Crystal  Symmetry  Method  Cell volume per atom [Å^3/atom]  expt.
B1 Ru1  Cmcm  DFT-r2SCAN  10  -
(C4H8S2)(C2I2)  C2/m  r2SCAN+D4  15  -
AgMnTiBr6  P312  r2SCAN+U+rVV10  27  -
SbOF  Pna21  DFT-r2SCAN  18  SbOF (Pnma): volume 16.62 Å³/atom (diffraction)
Mg1 O7 Si2 Sr2  P-1  DFT-r2SCAN  13  Mg1 O7 Si2 Sr2 (P-421m): volume 13.81 Å³/atom (293 K, diffraction)
Co1 K2 O3  Cmce  DFT-HSE06  17  -
KCu4Br5  I-4  r2SCAN+rVV10  25  -
Ba2 Ir2 Na2 O9  C2/c  DFT-r2SCAN  13  -